Compound  Symmetry  Case  experimental value  Method  Volume [Å³/atom]
hexagonal WSeTe  P63mc  -1% uniaxial strain along [11-20]  -  PBE+D3(BJ)  22
EuVO4  I41/amd  -  -  DFT (PBEsol)  14
fluorite calcium difluoride  -  -  volume 13.59 Å³/atom (298 K, diffraction)  DFT-LDA  13
WP  P-6m2  -  WP (Pnma): volume 14.39 Å³/atom (diffraction)  PET-OMat-S (machine-learned potential)  15